Computed values

Compound & Symmetry & System & Method & Remark & Result & experiment \\
\hline
CaSnN₂ & I4̄2d & - & LDA & - & calculated smallest direct gap 1.796 eV & CaSnN2 (R-3m): band gap = 2.3 eV (UV-vis diffuse reflectance) \\
SnS & Cmc21 & at 1 GPa & LDA & - & calculated smallest direct gap 0.930 eV & SnS (orthorhombic, Pnma) at ambient pressure: smallest direct gap = 1.3 eV (approximate) \\
tetragonal Ga$_2$AgNaTe$_4$ & I-4, #82 & ε$_{biax}$ = -0.75% in the (001) plane & MN15-L & - & calculated smallest direct gap 1.380 eV & - \\
monoclinic CsI$_2$ & C2/m, #12 & [010]–[100] shear strain: +4.5% & HSE06 & - & calculated smallest direct gap 2.635 eV; energy relative to the unstrained cell 0.909 meV/atom; shear stress 0.108 GPa & - \\
trigonal silver aluminium diselenide & P3m1, #156 & uniaxial strain ε = +0.5% along [1-100] & GLLB-SC & - & calculated smallest direct gap 2.033 eV & unstrained AgAlSe2 (I-42d): band gap = 2.55 eV \\
stannite Cu2HgSiTe4 & I-42m & - & HISS & - & calculated smallest direct gap 1.252 eV & - \\
zinc-blende GaAs & F-43m & - & PBEsol+D3 & - & calculated smallest direct gap 0.556 eV & band gap = 1.35 eV (direct) \\
stibnite diantimony trisulfide & Pnma, #62 & ε$_{biax}$ = +3% in the (001) plane & HSE06+D3(BJ) & - & calculated smallest direct gap 1.762 eV & unstrained Sb2S3 (Pnma): smallest direct gap = 1.72 eV (single crystal, optical absorption) \\
monoclinic Ga$_2$InAs$_3$ & C2/m, #12 & cell parameters taken from InGa$_2$P$_3$ & PBEsol & doubtful: the gap is so narrow that the bands may be crossed or inverted & calculated smallest direct gap 0.393 eV & - \\
rhombohedral ordered RhBiSe$_{0.75}$S$_{0.25}$ & R3, #146 & uniaxial ε_[11-20] = +1.6%, ε$_⊥$ = 0 & HSE06 & - & calculated smallest direct gap 1.232 eV & - \\
orthorhombic ordered Hf$_{0.5}$Ti$_{0.5}$SiO$_4$ & C222, #21 & - & DD-PBE0 & - & calculated smallest direct gap 4.761 eV & - \\
Sn2CdS2Se & P3m1 & - & HSE06 & - & calculated smallest direct gap 0.566 eV; hole mass (harmonic mean over directions) 0.371 m_e & - \\
tetragonal BaCa$_2$PBi & P4mm, #99 & - & WC & - & calculated smallest direct gap 1.279 eV & - \\
monoclinic elemental silicon & C2/m, #12 & +4.5% biaxial (001) strain at constant perpendicular cell length & HSE06 & - & calculated smallest direct gap 0.844 eV & unstrained Si (Fd-3m): smallest direct gap = 3.4 eV (300 K) \\
MgPbSn$_{2}$Te$_{4}$ & P2/m, no. 10 & - & PBE0 & - & calculated smallest direct gap 1.271 eV & - \\
monoclinic Pb$_3$Ca$_2$O$_8$ & C2/m, #12 & - & HSE06 & - & calculated smallest direct gap 2.646 eV & - \\